PbCd2SSe2 [Cm], on the lattice of HgCd2SSe2 by r2SCAN meta-GGA → average electron effective mass 0.54 m_e
perovskite KYbF₃ by r2SCAN meta-GGA (remark: doubtful) → hole effective mass (harmonic mean over directions) 1.236 m_e
PdSn₃ [Cmce, orthorhombic], +1% equibiaxial strain in (001) by SevenNet-0 (machine-learned potential) → E(ε) − E(0) 0.647 meV/atom, ⟨σ_∥⟩ (tension positive) 0.449 GPa
ScZnAlSn [Pmmm, orthorhombic] by HSE06 hybrid DFT (remark: without LO-TO splitting) → top zone-centre optical mode 288 cm-1
WAu₄ [I4/m, tetragonal], +2% axial strain along [100] at fixed cross-section by DFT (PBEsol) → DOS within ~0.2 eV of E_F 0.998 states/eV per atom, E(ε) − E(0) 4.827 meV/atom, tension-positive uniaxial stress 4.557 GPa
zinc-blende GaN [F-43m], -1.6% uniaxial strain along [110] by SCAN → theoretical E_gap 2.23 eV; vs measured: unstrained GaN (zincblende, F-43m): band gap = 3.23 eV (298 K)
Ta₃B₄ [Immm, orthorhombic], shear strain of +3% between the [100] and [001] directions by MS0 → DOS within ~0.2 eV of E_F 0.258 states/eV per atom
Cu4Si [I4/m] by r2SCAN meta-GGA → lattice parameter a 5.617 Å, c-axis lattice parameter 3.667 Å, mass per unit volume 8.104 g/cm^3, mean nearest-neighbor separation 2.469 Å, minimum distance from Cu to its nearest neighbors 2.469 Å, longest Cu bond length in the first coordination shell 2.567 Å; vs measured: Cu4Si (phase not stated): density = 7.53 g/cm³
Mg2HfZrIr2Ga2 [P-4m2] by DFT (PBEsol) → E_f -0.49 eV atom⁻¹
CoCu3Al6 [P3m1], -1% uniaxial strain along [1-100] by r2SCAN meta-GGA → avg. transverse strain ε_T 0.220 %
InYSe₂ [C2/c, monoclinic], with the lattice vectors of InBiSe₂ by SG4 → DOS within ~0.2 eV of E_F 0.357 states/eV per atom
MnCo₇ [P-6m2, hexagonal] by r2SCAN meta-GGA → magnetic moment per atom 2.00 μ_B/atom
Pt2Cu3Al5 [P4/mmm], +2.4% uniaxial strain along [110] by HSE06 hybrid DFT → theoretical E_gap 0.00 eV
NiCu₆ [C2/m, monoclinic], under uniaxial strain of -0.75% in the [010] direction by r²SCAN+rVV10 → DOS within ~0.2 eV of E_F 0.409 states/eV per atom, E(ε) − E(0) 0.301 meV/atom, tension-positive uniaxial stress -1.281 GPa
orthorhombic Bi₂S₃ by HSE06+D3(BJ) → theoretical E_gap 2.04 eV; vs measured: band gap = 1.3 eV (direct)
CuAgGa2Se4 [C2] by r2SCAN meta-GGA → volume per atom 23.3 Å³ per atom
Fe₃AlGe₂ [P6/mmm, hexagonal], spin-unpolarized by WC (remark: doubtful: it includes the strain energy of another functional's geometry) → energy relative to the ferromagnetically initialized state 243.1 meV per Fe atom
C₁₃H₁₁Br₂N₂Sb [Cm, monoclinic], at 4 GPa by PET-MAD-S 1.6 (machine-learned potential) → volume per atom 10.2 Å³ per atom; vs measured: C13H11Br2N2Sb (Cm) at ambient pressure: volume = 12.23 Å³/atom (120 K, diffraction)
ordered ZnSn₀.₅Si₀.₅P₂ [I-4, tetragonal] by r²SCAN+rVV10 → theoretical minimum direct band gap 1.706 eV
LiMoPO [Pmma, orthorhombic] by DFT (PBEsol) → E_f -1.13 eV atom⁻¹
CuFeS₂ [I-4, tetragonal] by HSE06 hybrid DFT → maximum spin magnetic moment on a single atom 3.606 μ_B; vs measured: CuFeS2 (chalcopyrite, tetragonal, I-42d): ordered moment = 3.85 μB (for Fe, powder neutron diffraction)
MgBe₂S₃ [Cc, monoclinic] by DFT (PBEsol) → volume per atom 16.7 Å³ per atom
W6Ru7 [R-3m] by DFT (PBEsol) (remark: without LO-TO splitting) → top zone-centre optical mode 329 cm-1
K₂Hf₂O₅ [C2/m, monoclinic] by r2SCAN meta-GGA (remark: doubtful) → hole effective mass (harmonic mean over directions) 2.624 m_e